hexagonal KPb$_{2}$PCl$_{2}$ in P$\bar{6}$m2 was studied in DFT-PBEsol (remark: doubtful: the gap is so narrow that the bands may be inverted), where its m$_{h}$* (harmonic average over directions) equals 0.590 m0.

cubic CoTiF$_{6}$ in Fm$\bar{3}$m (-4.5% biaxial strain in the (001) plane) was studied in MACE-MPA-0 (machine-learned potential) (remark: not the ground state), where its strain energy equals 46.45 meV per atom and its average of the two in-plane principal stresses (tension taken as positive) equals -12.20 GPa.

Within SevenNet-l3i5 (machine-learned potential), Sc₂CoMoO₆ in C2/m is found to have a bulk elastic modulus of 76 GPa.

monoclinic Be$_{3}$Zn$_{3}$S$_{4}$Se$_{2}$ in Cm (-0.5% uniaxial strain along [001]) was studied in DFT-PBEsol, where its m$_{h}$* (harmonic average over directions) equals 0.408 m0.

Within DFT-PBE, NiCuSn2 in P-6m2 is found to have a minimum optical phonon frequency ω$_{min}$ at the Γ point (imaginary modes negative) of 71.64 cm-1.

α′-Ag$_{3}$In (+2% uniaxial strain along [001]) was studied in MACE-MPA-0 (machine-learned potential) (remark: without LO-TO splitting), where its ω$_{max}$(Γ) equals 132 cm-1.

rhombohedral Ru$_{4}$Pd$_{3}$ in R3 (at 10 GPa) was studied in DFT (LDA), where its computed bandgap energy equals 0.00 eV.

β-sodium thioantimonate was studied in DFT (r2SCAN), where its cell parameter a equals 7.165 Å, its D$_{calc}$ equals 2.880 g/cm^3, its average nearest-neighbor distance equals 2.569 Å, its minimum first-shell coordination distance d$_{min}$ of S equals 2.347 Å and its longest S bond length in the first coordination shell equals 2.347 Å. Experimentally, it has a = 7.191 Å (powder XRD).

Within MACE-MPA-0 (machine-learned potential), rhombohedral Ba$_{2}$HgB$_{2}$O$_{6}$ in R$\bar{3}$m (remark: without LO-TO splitting) is found to have an ω$_{max}$(Γ) of 1114 cm-1.

MnRuSn4 in I422 was studied in DFT (r2SCAN), where its V/N equals 19.9 Å3/atom.

Within MACE-MPA-0 (machine-learned potential), InGa2AlO6 in Cm is found to have a minimum optical phonon frequency ω$_{min}$ at the Γ point (imaginary modes negative) of 98.69 cm-1.

Within Stillinger-Weber (force field), tetragonal HgZnTe$_{2}$ in P$\bar{4}$m2 (remark: without LO-TO splitting) is found to have an ω$_{max}$(Γ) of 260 cm-1.

Within DFT (r2SCAN), trigonal YGaAlN$_{3}$ in P3m1 is found to have a low-frequency dielectric constant of 71.3.

Within SCAN, MnFePt6 in P4/mmm (+1.6% biaxial strain in the (100) plane) is found to have an electronic DOS in a window of about ±0.2 eV centered on the Fermi energy of 0.602 states/eV per atom, a spin polarisation of the electronic states near the Fermi level of 9.93 % and a maximum local spin moment of 4.076 μ_B.

Within mBJ, tetragonal Li$_{2}$TiGeO$_{5}$ in P4/nmm (at 15 GPa) is found to have a computed direct gap E$_{g}$,dir of 5.211 eV.

Within HSEsol, grattarolaite (Fe3PO7) in R3m (-1.5% biaxial strain in the (0001) plane) (remark: not the ground state) is found to have a maximum local spin moment of 3.944 μ_B. Measurements on unstrained Fe3PO7 (rhombohedral, non-centrosymmetric, R3m) find an ordered moment of 4.3 μB (powder, for Fe).